Q: What does DFT-PBE give for rutile vanadium(IV) oxide?
A: The lattice constant a is 4.586 Å, the lattice constant c is 2.840 Å, the density is 4.612 g/cm³, the mean distance to the nearest neighbour is 1.923 Å and the shortest distance between two atoms is 1.923 Å.
Experimentally, it has a = 4.554, c = 2.85 Å (VO2 (R), rutile) and a density of 4.65 g/cm³ (tetragonal, theoretical density).

Task: estimate the DFT-PBE result for Zr substituting for Y in Y2CaSe4 (I41/amd) (1 in 8).
Answer: lattice constant a 8.477 Å, lattice constant c 11.92 Å, mean distance from the doped site to its 6 nearest neighbours 2.763 Å and change in volume per atom -1.479 %

Q: What does DFT-PBE give for ordered Sn0.25Si0.25Ge0.5 (R3m, #160)?
A: The lattice constant a is 4.177 Å, the lattice constant c is 20.52 Å, the density is 4.693 g/cm³, the mean distance to the nearest neighbour is 2.494 Å and the shortest distance between two atoms other than H is 2.422 Å.

Q: What does DFT (r2SCAN) give for Bi substituting for Se (Bi_Se) (site 4 of 5) in a sheet of Sn3SSe5 (site fraction 1/15)?
A: The lattice constant a is 3.812 Å, the lattice constant b is 19.83 Å, the height between the outermost atoms is 3.623 Å, the mean distance from the doped site to its 3 nearest neighbours is 2.992 Å and the change in area per atom is 0.305 %.

Task: estimate the DFT-PBEsol result for ordered Ga0.25Al0.75N (Pmn21, #31).
Answer: lattice constant a 3.130 Å, lattice constant b 10.84 Å, lattice constant c 5.040 Å, density 4.015 g/cm³, mean distance to the nearest neighbour 1.896 Å and shortest distance between two atoms 1.882 Å

Task: estimate the DFT-PBEsol result for L10 CoPt (P4/mmm).
Answer: lattice constant a 2.656 Å, lattice constant c 3.662 Å, density 16.33 g/cm³, mean distance to the nearest neighbour 2.623 Å and shortest distance between two atoms 2.623 Å
Measurements on it find a = 2.691, c = 3.684 Å (diffraction). Measurements on CoPt (phase not stated) find a density of 15.74 g/cm³ (annealed, partially ordered).

Q: What does DFT-PBEsol give for Hg substituting for Li (Hg_Li) in ferroelectric LN (site fraction 1/8)?
A: The lattice constant a is 5.219 Å, the lattice constant c is 13.83 Å, the mean distance from the doped site to its 6 nearest neighbours is 2.442 Å and the change in volume per atom is 3.345 %.

Task: estimate the DFT-PBE result for W substituting for Ti (W_Ti) in titanium chromium nitride Ti2CrN3 (P-3m1, #164) (with 12.5% tungsten).
Answer: lattice constant a 3.009 Å, lattice constant c 7.206 Å, mean distance from the doped site to its 6 nearest neighbours 2.148 Å and change in volume per atom 0.977 %

Q: What does DFT-PBEsol give for Si substituting for P in CaZn2P2 (C2/m) (under +1.5% of biaxial strain in the (11-20) plane, 8.33% Si)?
A: The lattice constant a is 7.009 Å, the lattice constant b is 3.960 Å, the lattice constant c is 6.833 Å, the mean distance from the doped site to its 4 nearest neighbours is 2.433 Å and the change in volume per atom is 0.022 %.

Task: estimate the DFT-PBEsol result for Li substituting for Cd (Li_Cd) (site 5 of 5) in Zn2Cd5SSe6 (R3m, #160) (with 6.67% lithium).
Answer: lattice constant a 4.150 Å, lattice constant c 72.09 Å, mean distance from the doped site to its 4 nearest neighbours 2.482 Å and change in volume per atom -1.244 %

Q: What does DFT (r2SCAN) give for Li substituting for Na (Li_Na) in NaLaTi2O6 (sodium lanthanum titanate) (I-42m, #121) (site fraction 1/4)?
A: The lattice constant a is 5.422 Å, the lattice constant c is 7.807 Å, the mean distance from the doped site to its 12 nearest neighbours is 2.728 Å and the change in volume per atom is -0.445 %.

Task: estimate the DFT-PBE result for S substituting for N (S_N) in Zr2CN (P4/mmm, #123) (site fraction 1/8).
Answer: lattice constant a 3.325 Å, lattice constant c 4.685 Å, mean distance from the doped site to its 6 nearest neighbours 2.503 Å and change in volume per atom 2.828 %

Task: estimate the DFT-PBEsol result for ordered Cd0.25Zn0.75S (P3m1, #156).
Answer: lattice constant a 3.854 Å and lattice constant c 12.74 Å

Task: estimate the DFT-PBEsol result for O substituting for N (O_N) (site 1 of 5) in ordered Ga0.2Al0.8N (R3m, #160) (with 5% oxygen).
Answer: lattice constant a 3.114 Å, lattice constant c 38.22 Å, mean distance from the doped site to its 4 nearest neighbours 1.987 Å and change in volume per atom 0.336 %

Q: What does DFT-PBE give for β-AlGaO3 (C2/m, #12)?
A: The lattice constant a is 12.27 Å, the lattice constant b is 3.023 Å, the lattice constant c is 5.761 Å, the density is 4.622 g/cm³, the mean distance to the nearest neighbour is 1.820 Å and the β of the conventional cell is 103.4 °.

Task: estimate the DFT-PBEsol result for rocksalt aluminium nitride.
Answer: lattice constant a 4.055 Å, density 4.084 g/cm³, mean distance to the nearest neighbour 2.027 Å and shortest distance between two atoms 2.027 Å
Experimentally, AlN (Fm-3m) has a = 4.045 Å (rock-salt (B1), X-ray powder diffraction). Experimentally, AlN (point group 6mm, P63mc) has a density of 3.26 g/cm³.